MnNaBr2Cl [Cmcm] / hybrid DFT (HSE06) / sizes of the largest moments within atomic spheres (Mn): 4.51 μB
PtCoPr2O6 [P21/c] / hybrid DFT (HSE06) (remark: 4f moments left out) / sizes of the largest moments within atomic spheres (Co): 2.58 μB
Mn4CoO8 [R-3m] / hybrid DFT (HSE06) / sizes of the largest moments within atomic spheres (Mn): 4.30 μB / sizes of the largest moments within atomic spheres (Co): 2.59 μB
Ti2KBr8 [P-1] / hybrid DFT (HSE06) / sizes of the largest moments within atomic spheres (Ti): 0.83 μB
AuK4O4 [I4/m] / hybrid DFT (HSE06) / sizes of the largest moments within atomic spheres (Au): 0.27 μB / sizes of the largest moments within atomic spheres (O): 0.15 μB
FeBi25O39 [P1] / hybrid DFT (HSE06) / sizes of the largest moments within atomic spheres (Fe): 3.79 μB / sizes of the largest moments within atomic spheres (O): 0.17 μB
LaCeBr5 [P21/m] / hybrid DFT (HSE06) / sizes of the largest moments within atomic spheres (Ce): 1.20 μB / sizes of the largest moments within atomic spheres (La): 0.14 μB
Zr2Ce5O12 [C2/m] / hybrid DFT (HSE06) / sizes of the largest moments within atomic spheres (Ce): 0.94 μB
CuPbLi2F8 [Cmmm] / hybrid DFT (HSE06) / sizes of the largest moments within atomic spheres (Cu): 0.81 μB
Cu2SrTl2F7 [I4/mmm] / hybrid DFT (HSE06) / sizes of the largest moments within atomic spheres (Cu): 0.43 μB
Ta2CeCs2O7 [C2/m] / hybrid DFT (HSE06) / sizes of the largest moments within atomic spheres (Ce): 0.96 μB
VAlY2O6 [P21/c] / hybrid DFT (HSE06) / sizes of the largest moments within atomic spheres (V): 1.50 μB
Ag4OF [P2/m] / hybrid DFT (HSE06) / sizes of the largest moments within atomic spheres (O): 0.13 μB
InPd2F8 [C2/m] / hybrid DFT (HSE06) / sizes of the largest moments within atomic spheres (Pd): 0.31 μB
Tl2LaMnBr8 [P-1] / hybrid DFT (HSE06) / sizes of the largest moments within atomic spheres (Mn): 3.98 μB
IrRb2Br2F4 [I4/mmm] / hybrid DFT (HSE06) / sizes of the largest moments within atomic spheres (Ir): 0.55 μB
Fe5P6O22 [P21] / hybrid DFT (HSE06) / sizes of the largest moments within atomic spheres (Fe): 4.05 μB / sizes of the largest moments within atomic spheres (O): 0.12 μB
CoNaRbBr4 [P21/m] / hybrid DFT (HSE06) / sizes of the largest moments within atomic spheres (Co): 2.60 μB
VTl2Cl4 [I4/mmm] / hybrid DFT (HSE06) / sizes of the largest moments within atomic spheres (V): 2.46 μB
BaGeRuO5 [C2/c] / hybrid DFT (HSE06) / sizes of the largest moments within atomic spheres (Ru): 0.96 μB
RbAc2IrO8 [P2/m] / hybrid DFT (HSE06) / sizes of the largest moments within atomic spheres (Ir): 0.75 μB / sizes of the largest moments within atomic spheres (O): 0.30 μB
K2Co(SO4)2·6H2O [P21/c] / hybrid DFT (HSE06) / sizes of the largest moments within atomic spheres (Co): 2.64 μB
CuKSbCl6 [P1] / hybrid DFT (HSE06) / sizes of the largest moments within atomic spheres (Cu): 0.66 μB
RuCrLaO6 [P-1] / hybrid DFT (HSE06) / sizes of the largest moments within atomic spheres (Cr): 1.68 μB / sizes of the largest moments within atomic spheres (Ru): 1.61 μB / sizes of the largest moments within atomic spheres (O): 0.16 μB
YMO [P63cm] / hybrid DFT (HSE06) / sizes of the largest moments within atomic spheres (Mn): 3.26 μB; vs experiment: ordered moment 2.9 μB (hexagonal, for Mn, 30 K, neutron powder diffraction)
NbRb2Cl4F2 [C2/m] / hybrid DFT (HSE06) / sizes of the largest moments within atomic spheres (Nb): 0.42 μB
TaP2O7 [Pa-3] / hybrid DFT (HSE06) / sizes of the largest moments within atomic spheres (Ta): 0.40 μB
Zn3V4(PO4)6 [P-1] / hybrid DFT (HSE06) / sizes of the largest moments within atomic spheres (V): 1.51 μB
VMgO2 [Fd-3m] / hybrid DFT (HSE06) / sizes of the largest moments within atomic spheres (V): 2.19 μB
SnNi9Ge2 [P4/mmm] / hybrid DFT (HSE06) / sizes of the largest moments within atomic spheres (Ni): 0.39 μB
NaCaMgCrSi4O12 [C2] / hybrid DFT (HSE06) / sizes of the largest moments within atomic spheres (Cr): 2.47 μB
CuV2P3O12 [C2] / hybrid DFT (HSE06) / sizes of the largest moments within atomic spheres (V): 1.39 μB / sizes of the largest moments within atomic spheres (Cu): 0.71 μB